Simulation summary

- Hf4GaN3 [P63/mmc, hexagonal]: PBE N(E) within ~0.4 eV of E_F 0.229 states/eV per atom
- Mg2HgSeTe2 [I-4m2]: PBEsol (remark: without LO-TO splitting) highest phonon wavenumber at q = 0 (without LO–TO splitting) 273 cm⁻¹
- silica (SiO2) [Ima2, orthorhombic]: rigid-ion Morse (force field) (remark: doubtful) volume per atom 19 A^3/atom; vs experiment: SiO2 (P3121): volume 12.62 Å³/atom (diffraction)
- InCu7O4 [P2/m, monoclinic], uniaxially strained by -3% along [001]: PBE (remark: doubtful) direction-averaged hole mass m_h (harmonic mean) 1.116 m_e
- Ti3Ta2Nb2N7 [R3m]: PET-OMAD-S (machine-learned potential) bulk modulus B_0 285 GPa
- KSb2NbO6 [P4mm, tetragonal]: PBE theoretical direct band gap 1.175 eV
- TaNbVN3 [P3m1]: LDA volume per atom 10 A^3/atom
- MnCoSn2 [P6/mmm]: MACE-MPA-0 (machine-learned potential) heat of formation -0.1 eV/atom
- NaCuSe [P4/nmm], +1.2% uniaxial strain along [110]: PET-MAD-S 1.6 (machine-learned potential) lowest zone-center optical phonon frequency (negative if imaginary) 61.78 cm⁻¹
- cristobalite-type germanium dioxide [P41212, tetragonal], -1.6% (001) biaxial strain: LDA strain-induced change in total energy 0.642 meV per atom, direction-averaged in-plane stress σ_ip (positive for tension) -0.451 GPa
- BiIn2GaSe6 [R3, rhombohedral], shear strain of +3.6% between the [11-20] and [0001] directions: PBE theoretical energy band gap 0.7 eV
- Mo4SeTe7 [P3m1, trigonal]: GLLB-SC electron effective mass 0.78 m_e
- LaPt2Si2 [P4/nmm]: PBE theoretical density 10.52 g/cc, mean nearest-neighbour distance 2.631 Å, lattice parameter a 4.322 Å, unit cell dimension c 9.895 Å, La-site bond length averaged over the 16 nearest neighbours 3.292 Å; vs experiment: a = 4.282, c = 9.827 Å (CaBe2Ge2-type tetragonal, powder X-ray diffraction)
- CaBi2O4 [Imma, orthorhombic]: PBE lowest zone-center optical phonon frequency (negative if imaginary) -110.6 cm⁻¹, average electronic part of the relative permittivity 6.089, mean long-wavelength refractive index 2.467
- TaNbCN [P3m1, trigonal], same cell size and shape as TaMoCN: TPSS N(E) within ~0.4 eV of E_F 0.468 states/eV per atom
- BaPbHf2O6 [Amm2, orthorhombic]: PBEsol (remark: doubtful; without LO-TO splitting) highest phonon wavenumber at q = 0 (without LO–TO splitting) 747 cm⁻¹